Simulation summary

Q: What does CHGNet 0.3.0 (machine-learned potential) give for CdAs2 [I4122] (+1% biaxial strain in the (001) plane)?
A: The ΔE vs. the undeformed cell is 0.313 meV atom⁻¹ and the average in-plane stress (σxx + σyy)/2 (tensile > 0) is 0.211 GPa.

Task: estimate the DFT-r2SCAN result for WMo3N2 [Cm] (-4.5% biaxial strain in the (001) plane).
Answer: first-shell Mo bond distance (max.) 2.195 Å and εzz (z normal to the (001) plane) 6.201 %

Q: What does DFT-PBEsol give for CuFe2O4 [Fd-3m, No. 227]?
A: The ΔEf is -1.18 eV atom⁻¹.
Measurements on CuFe2O4 (phase not stated) find a formation enthalpy of -966.5 kJ/mol, or -1.431 eV/atom (298 K).

Task: estimate the DFT-PBEsol result for LiAgF2 [Pmn21].
Answer: volume per atom 12.6 A^3/atom

Q: What does GW (G0W0@PBE) give for LaYO3 [P3m1, No. 156] (+3% strain along the [11-20] axis, no transverse cell relaxation)?
A: The computed direct gap Eg,dir is 5.796 eV.

Task: estimate the PBE+D3(BJ) result for Mo4S5Se3 [Cm, No. 8] (biaxial ε∥ = -2.4%, (100) plane).
Answer: reciprocal of the direction-averaged inverse hole effective mass 0.953 m_e, ΔE vs. the undeformed cell 18.18 meV atom⁻¹ and average in-plane stress (σxx + σyy)/2 (tensile > 0) -6.760 GPa

Task: estimate the DFT-PBE result for Ga3Al3As5Sb [P3m1, No. 156].
Answer: cell length a 4.106 Å, c lattice constant 20.32 Å, ρ_calc 4.402 g cm⁻³ and average distance from each atom to its closest neighbor 2.507 Å

Task: estimate the DFT-r2SCAN result for Se [R-3, No. 148].
Answer: computed direct gap Eg,dir 1.709 eV
Experiment gives Se (P3221) a smallest direct gap of 1.95 eV (at an unstated temperature).

Task: estimate the DFT-PBEsol result for BiSbO4 [P-4m2, No. 115] (pressurized to 5 GPa).
Answer: volume per atom 12.3 A^3/atom
In the lab, BiSbO4 (C2/c) at ambient pressure shows a volume of 12.86 Å³/atom (293 K, diffraction).

Q: What does DFT-PBE give for MnCrO3 [R3]?
A: The magnetic moment per atom is 0.20 μB/atom.

Task: estimate the DFT-PBE result for a two-dimensional structure of BiSbSeTe2.
Answer: computed E_gap 0.89 eV

Task: estimate the PBE+D3(BJ) result for W2S3Te [Imm2, No. 44].
Answer: cell length a 3.234 Å, length of lattice vector b 25.82 Å, c lattice constant 5.559 Å, ρ_calc 8.460 g cm⁻³, average distance from each atom to its closest neighbor 2.458 Å and smallest first-neighbour distance of sulfur 2.393 Å

Q: What does DFT-PBE give for Ge6SiO8 [P63mc, No. 186] (remark: doubtful)?
A: The electron effective mass is 0.61 m_e.

Q: What does PBE+D3(BJ) give for InTe [Fm-3m, No. 225] (biaxial ε∥ = -3.6%, (001) plane)?
A: The computed E_gap is 0.00 eV.
As measured, unstrained InTe (tetragonal TlSe-type, I4/mcm) has a band gap of 0.4 eV (77 K, scanning tunnelling spectroscopy).

Task: estimate the r²SCAN+rVV10 result for Si3Ge2Sn [P3m1] (+1% uniaxial strain along [0001], other dimensions held) (remark: doubtful: the gap is so narrow that the bands may be crossed or inverted).
Answer: computed direct gap Eg,dir 0.073 eV

Task: estimate the DFT (LDA) result for Ta3W5 [Pmmm, No. 47].
Answer: Debye temperature from elastic wave velocities 331.8 K

Q: What does DFT-r2SCAN give for ZrAlInC [P-6m2, No. 187]?
A: The ρ_calc is 6.057 g cm⁻³, the average distance from each atom to its closest neighbor is 2.410 Å, the cell length a is 3.287 Å, the c lattice constant is 14.36 Å and the mean distance between the aluminum site and the 3 closest atoms is 2.106 Å.

Q: What does DFT-PBEsol give for beta′-ZnAg (remark: doubtful)?
A: The avg. Fermi velocity vF is 14.14 10⁵ m/s.

Task: estimate the DFT-r2SCAN result for PdSb [F-43m, No. 216].
Answer: ΔEf -0.04 eV atom⁻¹

Q: What does DFT-PBEsol give for Ti2SiGe [C2/m, No. 12]?
A: The lowest zone-center optical phonon frequency (negative if imaginary) is 41.32 cm⁻¹.

Q: What does revPBE give for BaO2 [Cmcm]?
A: The computed E_gap is 2.70 eV.

Task: estimate the non-SCC DFTB (tight binding) result for beta-SiC.
Answer: energy relative to the R3m phase -5.09 meV atom⁻¹

Task: estimate the SCAN result for a two-dimensional structure of SnGeSb4Te8 (in-plane εxx = εyy = +4%).
Answer: ionisation energy 5.01 eV

Task: estimate the GFN1-xTB (tight binding) result for C7Sn [Cm, No. 8] (remark: doubtful: it relaxed to a cell whose proportions differ from the given one's by over 8%; without LO-TO splitting).
Answer: maximum zone-center phonon frequency (no LO-TO splitting) 1386 cm⁻¹

Task: estimate the DFT-PBEsol result for Pb2HgZnS4 [Cm, No. 8].
Answer: ρ_calc 6.679 g cm⁻³, average distance from each atom to its closest neighbor 2.505 Å, cell length a 29.19 Å, length of lattice vector b 4.054 Å, c lattice constant 6.918 Å and ∠(a, c) of the conventional cell 100.8 degrees

Task: estimate the DFT-r2SCAN result for Ag [Fm-3m].
Answer: elastic tensor component C44 45.56 GPa, Hill-averaged Poisson ratio 0.370, speed of sound (longitudinal, polycrystalline) 3.736 km s⁻¹, shear sound speed (polycrystalline) 1.698 km s⁻¹ and Debye temperature from elastic wave velocities 220.3 K
Experiment gives Ag (Fm-3m) a C44 of 43.7 GPa (single crystal), a Poisson's ratio of 0.37 (fcc), a longitudinal speed of sound of 3.65 km/s (isotropic), a transverse speed of sound of 1610 m/s, or 1.61 km/s (298 K) and a Debye temperature of 225 K (bulk).

Q: What does DFT-r2SCAN give for Ca3FeO4F [I4/mcm, No. 140]?
A: The maximum atom-resolved spin moment is 3.920 μB.

Q: What does DFT (LDA) give for NaAgGa8 [C2/m, No. 12] (remark: doubtful: it includes the strain energy of another functional's geometry)?
A: The ΔEf is -0.02 eV atom⁻¹.

Q: What does PET-OMat-S (machine-learned potential) give for ScZrIr4 [F-43m]?
A: The lowest zone-center optical phonon frequency (negative if imaginary) is -62.44 cm⁻¹.

Task: estimate the DFT-PBEsol result for NbTa3 [Cmmm, No. 65].
Answer: volume per atom 17.7 A^3/atom

Q: What does DFT-PBE give for NaLaSn2O6 [Fm-3m, No. 225] (pressurized to 12 GPa)?
A: The volume per atom is 12.6 A^3/atom.

Q: What does r²SCAN+rVV10 give for YSc2N3 [P-3m1, No. 164]?
A: The K0 is 198 GPa.